With r²SCAN, we obtain for cobalt nickel silicide (Co₂Ni₅Si₁₄) (C2/m, no. 12) a volume of 12.7 Å³ per atom.

Calculations on vanadium iridium germanide (V₂Ir₂Ge₉) (Imm2, no. 44) with r²SCAN yield a volume of 20.0 Å³ per atom.

With r²SCAN, we obtain for scandium magnesium nitride (Sc₂Mg₁₄N₃) (P3̄m1, no. 164) a volume of 19.1 Å³ per atom.

With HSE, we obtain for Cd₂ZnGa₃As₃S₃ (Pmm2, no. 25) a volume of 23.2 Å³ per atom.

Calculations on Ta5W4B2 (Cmmm) with r²SCAN yield a volume of 14.8 Å³ per atom.

Calculations on intermetallic NiCuGa₄ (P4/mmm, no. 123) with r²SCAN yield a volume of 15.3 Å³ per atom.

With r²SCAN+rVV10, we obtain for titanium tantalum gallium antimonide (Ti₂Ta₂Ga₅Sb₃) (P2, no. 3) a volume of 17.7 Å³ per atom.

Calculations on mercury tantalum selenide (HgTaSe₂) (P6̄m2, no. 187) with r²SCAN+rVV10 yield a volume of 24.1 Å³ per atom.

Calculations on strontium tin iodide (Sr₃SnI₂) (C2/c, no. 15) with r²SCAN+rVV10 yield a volume of 39.5 Å³ per atom.

With r²SCAN, we obtain for calcium silicide (CaSi₂) (P6₃/mmc, no. 194) a volume of 20.9 Å³ per atom. Experiment gives CaSi2 (P-3m1) a volume of 22.25 Å³/atom (diffraction).

Calculations on SrCd3O4 (R-3c) with HSE yield a volume of 14.0 Å³ per atom.

With r²SCAN, we obtain for FeCo3 (Pm-3m) a volume of 11.1 Å³ per atom.

With r²SCAN, we obtain for ZrTeO4 (C2/c) a volume of 12.2 Å³ per atom.

Calculations on intermetallic Y₃MnNi₈ (R3m, no. 160) with r²SCAN yield a volume of 14.3 Å³ per atom.

With r²SCAN, we obtain for beryllium telluride (BeTe) (F4̄3m, no. 216) a volume of 22.6 Å³ per atom.

With r²SCAN, we obtain for Pt₂InSbSe₂ (P2₁, no. 4) a volume of 21.1 Å³ per atom.

With r²SCAN, we obtain for Zr4N3H (Pm-3m) a volume of 12.1 Å³ per atom.

Calculations on Ti3GeO8 (Cmmm) with r²SCANh yield a volume of 10.0 Å³ per atom.

Calculations on lithium silver fluoride (LiAgF₄) (C2/c, no. 15) with r²SCAN yield a volume of 12.0 Å³ per atom.

With HSE, we obtain for Mg3InP3 (R3m) a volume of 23.0 Å³ per atom.

With HSE, we obtain for 4H-AlN (P6₃mc, no. 186) a volume of 10.4 Å³ per atom.

Calculations on CdAsP (I212121) with r²SCAN+rVV10 yield a volume of 23.4 Å³ per atom.

Calculations on terbium iron germanide (TbFe₆Ge₄) (R3̄m, no. 166) with r²SCAN yield a volume of 14.2 Å³ per atom.

Calculations on Ge₁₀Te₃ (Im3̄, no. 204) with r²SCAN+rVV10 yield a volume of 24.7 Å³ per atom.